Computed values

formula & space group & system & theory & first 4f-to-5d absorption energy E$_{abs}$ of Ce(III) [eV] & Ce³⁺ 5d → 4f emission band position [eV] \\
\hline
LaOI & P4/nmm & - & PBEsol ΔSCF, scaled to measurement & 3.31 & 3.11 \\
NaGdI$_4$ & P2/m & - & PBEsol ΔSCF, scaled to measurement & 3.09 & 2.82 \\
LaYI2Cl4 & R32 & site: La1 & r2SCAN+U ΔSCF, scaled to measurement & 3.19 & 2.72 \\
BaCaSiO$_4$ & Pnma & - & r2SCAN+U ΔSCF, scaled to measurement & 3.16 & 2.75 \\